Calculated properties

| Formula | Space group | Case | Theory | Remark | Work function [eV] | observed |
|---|---|---|---|---|---|---|
| PtPdSi2 | Pmc2_1, orthorhombic | (010) surface, 12.0 Å slab | PBEsol | - | 4.81 | - |
| 1T-TiSe2 | P-3m1 | sheet, 5 layers | PBE+D3(BJ) | - | 5.33 | - |
| MoTe2 (molybdenum ditelluride) | - | neutral Mo vacancy in a sheet, supercell size: 36 atoms | PBEsol | - | 4.54 | - |
| PdNb2S3Se3 | Cm | sheet, 1 layer | PBE+D3(BJ) | doubtful | 5.33 | - |
| HfTiN2 | C2/m, monoclinic | (010) surface, 6.1 Å slab | PBE | - | 3.30 | - |
| Sn3Ge3H2 | - | sheet | r2SCAN | - | 4.31 | - |
| VMoO2 | P-3m1, trigonal | (10-10) surface, 9.5 Å slab | PBEsol | doubtful: the cells may differ in a second way, such as a distortion that only some of them made, so their differences needn't come from the stated change | 4.04 | - |
| graphite (carbon) | P6_3/mmc, hexagonal | free-standing 2D crystal, 3-layer stack | LDA | - | 4.51 | C (graphene, P63/mmc): work function 4.5 eV (monolayer, UPS) |
| marcasite-type ruthenium diarsenide | Pnnm, orthorhombic | (100) surface, 13.7 Å slab | AM05 | - | 4.77 | - |
| Hf3TiNb2N6 | C2/m, monoclinic | (100) surface, 13.4 Å slab | r2SCAN | - | 2.40 | - |
| Al (aluminum) | - | (001) surface, 10.1 Å slab | PBE | - | 4.31 | work function 4.41 eV (fcc, (001) face) |
| Ni2SbAs | P-6m2, hexagonal | (11-20) surface, 7.5 Å slab | PBEsol | - | 4.81 | - |
| WTiSi2 | P-6m2 | (010) surface, 5.9 Å film | PBE | - | 3.79 | - |
| RuCoPtNi | P4mm | (110) surface, 7.4 Å film | PBEsol | - | 5.19 | - |
| Ta2AsP | Imm2, orthorhombic | (100) surface, 10.1 Å slab | optB86b-vdW | - | 4.88 | - |
| In3AsP2 | P4mm, tetragonal | (110) surface, 11.3 Å slab | r2SCAN | - | 4.36 | - |
| WGeSi | I4mm | (100) surface, 8.1 Å film | PBE | - | 4.81 | - |
| Pt2GeSi | Pmc21 | (010) surface, 6.0 Å film | PBEsol | - | 4.84 | - |
| face-centered cubic ruthenium metal | - | (111) surface, 4.4 Å slab | LDA | - | 5.38 | Ru (P63/mmc): work function 4.73 eV (contact potential difference) |
| gray arsenic | R-3m, rhombohedral | (11-20) surface, 13.3 Å slab | PBE | - | 4.77 | As (R-3m): work function 4.79 eV (photoelectric) |
| CoPt | P2/m, monoclinic | (001) surface, 19.4 Å slab | PBEsol | - | 5.42 | - |
| CsCl-type LiAg | Pm-3m | (110) surface, 13.2 Å film | PBE+D3 | - | 3.47 | - |
| PdPt | - | thin film exposing the (101) face, approximately 11 Å thick, {111} in cubic notation | PBE | - | 5.43 | - |
| CoFe | - | thin film exposing the (001) face, approximately 8 Å thick, {110} in cubic notation | PBEsol | - | 5.01 | - |
| rock-salt yttrium mononitride | - | (110) surface, 5.2 Å slab | LDA | - | 3.19 | - |
| Co4Pd3 | - | thin film exposing the (100) face, around 10 Å thick, {211} surface in the parent cubic setting, substitutional Ir on the outermost Pd sites | LDA | - | 5.08 | - |
| In2CuIrSn2 | R-3m, rhombohedral | (11-20) surface, 9.0 Å slab | LDA | - | 4.59 | - |
| TiMoC | I-4m2, tetragonal | (100) surface, 8.5 Å slab | LDA | - | 4.31 | - |
| MnP-type nickel monosilicide | Pnma, orthorhombic | (001) surface, 11.2 Å slab | PBEsol | - | 4.51 | NiSi (Pnma): work function 4.7 eV |
| MgScPtSi | P6_3mc, hexagonal | (10-10) surface, 11.2 Å slab | PW91 | - | 3.30 | - |
| HfTe2 | P-3m1 | sheet, 5 layers | r2SCAN | - | 4.85 | - |
| Ti2CN | R-3m, rhombohedral | (11-20) surface, 9.0 Å slab | PBEsol | - | 3.70 | - |